First-principles data

compound & space group & case & functional & remark & result & measured \\
\hline
Br4CsCu2Li & I222, No. 23 & - & DFT-r2SCAN & - & distance from lithium to the furthest atom in its first coordination sphere 2.553 angstrom & - \\
MgPbSSe & C2/m, No. 12 & - & r2SCAN+rVV10+SOC & doubtful & effective mass of electrons 0.36 m0 & - \\
BeCo3Ta2 & R-3m, No. 166 & constrained to the Ta2BeNb3 lattice & DFT-r2SCAN & - & avg. NN distance r_NN 2.755 angstrom; mean Co-site bond distance (CN = 6) 2.615 angstrom & - \\
NaAcPb2Se2S2 & Imm2 & - & DFT-r2SCAN & - & orientationally averaged effective hole mass (harmonic average) 0.170 m0; ω_max(Γ) of the simulation cell 214.3 cm^-1; NaAcPb2S4–NaAcPb2Se4 mixing energy (I4/mmm endmembers as reference) 6.887 meV atom⁻¹ & - \\
Ga2Te5 & I4/m, No. 87 & ε_[100] = +1.5%, uniaxial & DFT-r2SCAN & - & calculated band-gap energy 1.32 eV & Ga2Te5 (I4/m): smallest direct gap 1.36 eV (film, optical absorption corrected for scattering) \\
NaGaO2 & R-3m & on the lattice of CuGaO2 & DFT-r2SCAN & - & calculated band-gap energy 2.18 eV & - \\
Al4O2Se3 & C2/m, No. 12 & - & DFT-r2SCAN & - & enthalpy of formation -1.37 eV per atom & - \\
AlCu3 & P63/mmc, No. 194 & - & DFT-r2SCAN & - & volume 12.1 A^3/atom & - \\
CdS3Te2Zn4 & R3m, No. 160 & under biaxial strain of +1.5% in the (11-20) plane & HISS & - & calculated min. direct gap 1.475 eV; strain energy E_s 3.885 meV atom⁻¹; average in-plane normal stress (+ tensile, − compressive) 1.708 GPa & - \\
In3BiPt & Cm & - & DFT-PBEsol & doubtful: the cell and its end members may not have kept one structure & In3Bi2–In3Pt2 mixing energy (P-3m1 endmembers as reference) 19.72 meV atom⁻¹ & - \\
FeGaGe & F-43m, No. 216 & - & DFT-r2SCAN & doubtful: a missing or small moment may come from starting with too little spin, or none; without LO-TO splitting & highest phonon wavenumber at q = 0 (without LO–TO splitting) 216 cm^-1 & - \\
Y2InP & R-3m & - & AM05 & doubtful: it includes the strain energy of another functional's geometry & enthalpy of formation -1.02 eV per atom & - \\
MgS2Se2Zn3 & R3m, No. 160 & - & HSEsol & - & calculated band-gap energy 0.44 eV & - \\
ordered ScSi1.5Ge0.5 & R-3m, No. 166 & - & HISS & - & volume 16.6 A^3/atom & - \\
Nb5W & Cmmm, No. 65 & - & DFT-PBEsol & without LO-TO splitting & highest phonon wavenumber at q = 0 (without LO–TO splitting) 232 cm^-1 & - \\
PdRhYZn & F-43m, No. 216 & - & DFT-HSE06 & - & volume 17.1 A^3/atom & - \\
Cd4HgSe2Te3 & R3m, No. 160 & - & Stillinger-Weber (force field) & without LO-TO splitting & highest phonon wavenumber at q = 0 (without LO–TO splitting) 242 cm^-1 & - \\
BiCdNa & F-43m, No. 216 & - & DFT (LDA) & - & enthalpy of formation -0.21 eV per atom & - \\
BaCdOPo & P63mc, No. 186 & under biaxial strain of +2.25% in the (10-10) plane & DD-RSH-CAM & doubtful: the k-mesh, or the interpolation on it, may be too coarse & calculated band-gap energy 1.29 eV & - \\
La2O5Se & Aem2, No. 39 & under 8 GPa pressure & PET-OMAD-S (machine-learned potential) & - & volume 14.9 A^3/atom & - \\
Mn3NPt antiperovskite & - & - & optB88-vdW+SOC & not the ground state & calculated band-gap energy 0.00 eV & - \\
Cs3NaMoWO8 & P3m1 & +0.5% biaxial strain in the (0001) plane & DFT-PBEsol & - & strain energy E_s 0.191 meV atom⁻¹; average in-plane normal stress (+ tensile, − compressive) 0.302 GPa & - \\
ordered Cd0.8Hg0.2Te & R3m, No. 160 & [11-20]–[0001] shear strain: +1.5% & DFT-r2SCAN & without LO-TO splitting & highest phonon wavenumber at q = 0 (without LO–TO splitting) 157 cm^-1 & - \\
Ti2Se3 & R-3c & - & DFT-PBEsol & - & density of states N(E) averaged over approximately E_F ± 0.2 eV 0.807 states/eV per atom & - \\
Pt3S8Sn & P-3m1, No. 164 & - & MVS & - & orientationally averaged effective hole mass (harmonic average) 1.925 m0 & - \\
La2InGa3Al4 & Amm2 & - & SCAN & - & density of states N(E) averaged over approximately E_F ± 0.2 eV 0.501 states/eV per atom & - \\
Ta5Al & Cmmm & - & HISS & without LO-TO splitting & highest phonon wavenumber at q = 0 (without LO–TO splitting) 309 cm^-1 & - \\
Cl2PtS2 & C2/m, No. 12 & ε_[010] = +1.6%, uniaxial & rVV10 & without LO-TO splitting & highest phonon wavenumber at q = 0 (without LO–TO splitting) 416 cm^-1 & - \\
VW & Fd-3m, No. 227 & - & MS-B86bl & doubtful & average v_F 5.073 10⁵ m/s & - \\
AlIn5N6 & P-4m2, No. 115 & - & DFT (LDA) & - & enthalpy of formation -0.42 eV per atom & - \\
ordered Al0.5Ga0.5P & Pmn21, No. 31 & - & r2SCAN+D3(BJ) & - & average ε_∞ 7.972; long-wavelength index of refraction (isotropic average) 2.824 & - \\
IrCu2 & Immm & - & r2SCAN-L & - & density of states N(E) averaged over approximately E_F ± 0.2 eV 0.710 states/eV per atom; average v_F 4.500 10⁵ m/s & - \\